{"compound": "Ru5Ni", "space_group": "P-6m2", "method": "TPSS", "average volume per atom [A^3/atom]": 13.1}
{"compound": "zinc(II) selenide (ZnSe)", "system": "-1% biaxial strain in the (001) plane", "method": "DFT (PBE)", "average volume per atom [A^3/atom]": 23.3, "measured": "unstrained ZnSe (F-43m): volume 22.76 Å³/atom (diffraction)"}
{"compound": "Zr2Nb2MoC5", "space_group": "R-3m", "system": "+1.5% biaxial strain in the (11-20) plane", "method": "MACE-MPA-0 (machine-learned potential)", "average volume per atom [A^3/atom]": 12.2}
{"compound": "Ni2Cu3Al2", "space_group": "R3m", "system": "-3% biaxial strain in the (0001) plane", "method": "DFT (PBEsol)", "average volume per atom [A^3/atom]": 11.4}
{"compound": "NbCo", "space_group": "Pm-3m", "method": "DFT (PBEsol)", "average volume per atom [A^3/atom]": 14.0}
{"compound": "Zn3HgSe4", "space_group": "Pm", "method": "MACE-MPA-0+D3(BJ) (machine-learned potential)", "average volume per atom [A^3/atom]": 24.4}
{"compound": "Li4Cd2PbGeS8", "space_group": "Pm", "system": "at 0.5 GPa", "method": "DFT (PBEsol)", "average volume per atom [A^3/atom]": 21.6}
{"compound": "ordered Ge1.5Si1.5N4", "space_group": "R-3m", "method": "DFT (PBE)", "average volume per atom [A^3/atom]": 9.3}
{"compound": "wurtzite gallium(III) arsenide", "space_group": "P6_3mc", "system": "-2% biaxial strain in the (10-10) plane", "method": "GFN1-xTB (tight binding)", "average volume per atom [A^3/atom]": 23.4, "measured": "unstrained GaAs (F-43m): volume 22.59 Å³/atom (diffraction)"}
{"compound": "GeSSe", "space_group": "Cc", "method": "DFT (PBEsol)", "average volume per atom [A^3/atom]": 25.2}
{"compound": "WMoS2Se2", "space_group": "Cm", "method": "GFN1-xTB (tight binding)", "average volume per atom [A^3/atom]": 18.1}
{"compound": "magnesia (MgO)", "system": "at 3 GPa", "method": "DFT (PBE)", "average volume per atom [A^3/atom]": 9.4, "measured": "MgO (Fm-3m) at ambient pressure: volume 9.34 Å³/atom (diffraction)"}
{"compound": "Ba2Sn", "space_group": "Pnma", "system": "+3% uniaxial strain along [001]", "method": "DFT (PBE)", "average volume per atom [A^3/atom]": 45.3}
{"compound": "MgZnHf2O6", "space_group": "R3", "method": "DFT (r2SCAN)", "average volume per atom [A^3/atom]": 11.4}
{"compound": "In4Se3S", "space_group": "P3m1", "method": "PET-OMAD-S+D3(BJ) (machine-learned potential)", "average volume per atom [A^3/atom]": 26.8}
{"compound": "Sr4ScMn2O9", "space_group": "Fmm2", "method": "PBE+U", "average volume per atom [A^3/atom]": 13.9}
{"compound": "ordered Hf0.5Ti0.5O2", "space_group": "I-4m2", "method": "PET-OMat-S (machine-learned potential)", "average volume per atom [A^3/atom]": 12.9}
{"compound": "WSSe", "space_group": "P-6m2", "system": "-0.8% biaxial strain in the (0001) plane", "method": "PBE+D3(BJ)", "average volume per atom [A^3/atom]": 18.3}
{"compound": "beta-ZnPd", "space_group": "P4/mmm", "method": "DFT (PBE)", "average volume per atom [A^3/atom]": 14.4, "measured": "volume 14.06 Å³/atom (diffraction)"}
{"compound": "zincblende carborundum", "system": "-0.5% uniaxial strain along [001]", "method": "PBE+D3(BJ)", "average volume per atom [A^3/atom]": 10.3, "measured": "unstrained SiC (F-43m): volume 10.35 Å³/atom (diffraction)"}
{"compound": "GeSiCSn", "space_group": "Pmm2", "method": "DFT (PBEsol)", "average volume per atom [A^3/atom]": 17.8}
{"compound": "lithium indium ditelluride (LiInTe2)", "space_group": "P3m1", "system": "+1.5% biaxial strain in the (0001) plane", "method": "PW91", "average volume per atom [A^3/atom]": 34.6}
{"compound": "TaWCo6", "space_group": "P4/mmm", "system": "-2.4% uniaxial strain along [110]", "method": "EAM (force field)", "average volume per atom [A^3/atom]": 12.2}
{"compound": "Ti2WNiSi4", "space_group": "Pm", "system": "+2.4% biaxial strain in the (001) plane", "method": "DFT (PBEsol)", "average volume per atom [A^3/atom]": 13.9}